Calculated properties

RbBiF6 (R-3), (11-20) surface, 15.7 Å film | HSE | calculated smallest direct gap 5.316 eV
Pb7S2Se2Te3 (P-1), (1 0 0) slab, 8.9 Å thick layer | r²SCAN | calculated smallest direct gap 0.762 eV
ordered Mg0.25Zn0.75S0.75Se0.25 (P3m1), (11-20) slab, 7.8 Å thick layer | MS1 | calculated smallest direct gap 3.012 eV
Mg2TaN3, slab model of the (100) surface, approximately 10 Å in thickness, {11-20}-oriented in the parent hexagonal frame, cadmium in place of the outermost magnesium | r²SCAN | calculated smallest direct gap 2.281 eV
GeGaSbSe (P3m1), ultrathin sheet, 1L | HSE12 | calculated smallest direct gap 1.544 eV | hole mass (harmonic mean over directions) 0.139 m_e
SrI2 (strontium iodide) (Pbca) | HSE | calculated smallest direct gap 4.882 eV
ZnSnF6 (zinc hexafluorostannate) (R-3), (10-10) slab, 6.0 Å thick layer | sX-LDA | calculated smallest direct gap 4.739 eV
HfSSe (C2/m) | HSE06+D3(BJ) | calculated smallest direct gap 1.517 eV | hole mass (harmonic mean over directions) 0.298 m_e
ordered Mg0.5Hg0.5I (R-3m), (11-20) slab, 12.3 Å thick layer | GGA-PBEsol | calculated smallest direct gap 1.212 eV
Ba4SiCl4 (C2/m), (0 0 1) slab, 9.7 Å thick layer | MS1 | calculated smallest direct gap 0.876 eV
Cd2SeTe (Cm), (010) surface, 4.5 Å film | HISS | calculated smallest direct gap 3.284 eV
Mg3Bi2 (magnesium bismuthide), slab model of the (0001) surface, ~14 Å thick, outermost Bi replaced by Sb | HSE12s | calculated smallest direct gap 0.683 eV
MgNb2S4 (Pnnm), (0 0 1) slab, 8.4 Å thick layer | HSE | calculated smallest direct gap 0.559 eV
LiZnPO4 (lithium zinc phosphate) (I-4), (1 0 0) slab, 7.1 Å thick layer | GGA-PBEsol | calculated smallest direct gap 4.071 eV
BaZnCl4 (Pbcn), (0 0 1) slab, 6.8 Å thick layer | HSE | calculated smallest direct gap 6.220 eV
AgZn2BO4 (I-42m) | HSE | calculated smallest direct gap 3.092 eV
ordered Rb0.8K0.2I (I4/mmm), (1 1 0) slab, 14.5 Å thick layer | r²SCAN | calculated smallest direct gap 4.550 eV
CaO2 (Pna21), (100) surface, 3.5 Å film | HSE | calculated smallest direct gap 4.914 eV
ZnAlSbTe (R3m), (11-20) slab, 4.3 Å thick layer | HSE12 | calculated smallest direct gap 2.900 eV
AlPSe3 (R3), ultrathin sheet, 2 ML | HSE06+D3(BJ) | calculated smallest direct gap 1.343 eV | hole mass (harmonic mean over directions) 0.353 m_e
BiAs3S6 (P21/m), ultrathin sheet, 2 ML | HSE06+D3 | calculated smallest direct gap 1.539 eV
delafossite CuGaO2 (R-3m), (10-10) surface, 5.1 Å film | HISS+SOC | calculated smallest direct gap 1.349 eV [observed: CuGaO2 (Pna21): optical gap = 1.47 eV (at an unstated temperature, by diffuse reflectance, on a powder)]
RbSbF3Br (P-1), (0 1 0) slab, 20.4 Å thick layer | HISS | calculated smallest direct gap 5.315 eV
scotlandite (lead sulfite), (0 1 0) slab, 8.0 Å thick layer | HSE06@PBE | calculated smallest direct gap 3.675 eV
KLaS2 (potassium lanthanum sulfide) (R-3m), (11-20) slab, 12.7 Å thick layer | HSE | calculated smallest direct gap 3.264 eV
GaSiO3 (P-31m), (11-20) slab, 7.0 Å thick layer | HSEsol | calculated smallest direct gap 4.626 eV
Sb2SeTe2 (P-1) | HISS+SOC | calculated smallest direct gap 0.170 eV [observed: Sb2SeTe2 (alloy, R-3m): band gap = 0.38 eV (4.2 K, infrared transmission)]
RuBiSb (P21/c), (0 1 0) slab, 13.6 Å thick layer | HSE12s | calculated smallest direct gap 0.320 eV
BiGaO3 (P21/c), (0 0 1) slab, 15.1 Å thick layer | r²SCAN | calculated smallest direct gap 3.526 eV
La6PAs5 (C2/m), (010) surface, 12.9 Å film | HSE | calculated smallest direct gap 0.571 eV
Sr4BiTe2Br (I4/mmm), (1 0 0) slab, 6.6 Å thick layer | HISS+SOC | calculated smallest direct gap 1.811 eV
HgZn2O3 (Fdd2), (0 1 0) slab, 15.3 Å thick layer | HSE | calculated smallest direct gap 1.472 eV